First-principles data

| crystal | space group | system | method | remark | result | lab value |
|---|---|---|---|---|---|---|
| monoclinic CoNi₄ | C2/m | - | PET-OMat-S (machine-learned potential) | - | lowest q = 0 optical phonon frequency ν_opt (minus sign if imaginary) 159.8 1/cm | - |
| rhombohedral ordered GaP₀.₂₅As₀.₅Sb₀.₂₅ | R3m | Si_{As} (site 2 of 2), dopant: Si, 25% | PBE+D4 | - | DOS within ~0.4 eV of E_F 0.126 states/eV per atom | - |
| hexagonal Ta₂NbN₃ | P6̄2m | (101̄0) surface plane, 18.0 Å thick film | SevenNet-0 (machine-learned potential) | - | specific surface energy 1.92 J m⁻² | - |
| zinc-blende cadmium(II) selenide | F4̄3m | (110) surface plane, 4.4 Å thick film | r²SCAN | - | electron affinity χ 3.71 eV | CdSe (wurtzite, P63mc): electron affinity = 4.95 eV (300 K) |
| hafnium dioxide | - | thin film exposing the (001) face, thickness t ≈ 8 Å | PBEsol | - | ionization energy 5.22 eV | - |
| Al2PAs | P3m1 | neutral As-on-P antisite, under +1.2% of biaxial strain in the (0001) plane, 36-atom cell | PBE | - | theoretical energy gap between occupied and unoccupied states 1.684 eV | - |
| orthorhombic VW | Cmmm | (010) surface plane, 6.6 Å thick film | PBE | doubtful: it includes the strain energy of another functional's geometry | specific surface energy 2.95 J m⁻² | - |
| ordered LaCI₀.₅Br₀.₅ | - | Va_{La}⁰ (5-fold site) in a sheet, 24-atom host supercell | PBEsol | - | DOS within ~0.4 eV of E_F 0.264 states/eV per atom | - |
| chalcopyrite MgSiAs2 | I-42d | - | PBEsol | - | unit-cell edge length a 5.936 Å; c 10.62 Å; density 3.591 g/cm3; mean nearest-neighbor separation 2.425 Å; mean bond length at the Si site for 4-fold coordination 2.361 Å | a = 5.908, c = 10.6 Å |
| Hf3Zr2S10 | C2/m | sheet, 1 layer | PBE+D3(BJ) | - | ionization energy 6.37 eV | - |
| tetragonal YVRu₂ | P4/mmm | (110) surface plane, 6.5 Å thick film | PBE | - | WF 3.69 eV | - |
| hexagonal WO3 | P6/mmm | - | r²SCAN | - | bulk modulus B_0 194 GPa | WO3 (P21/c): bulk modulus = 27 GPa |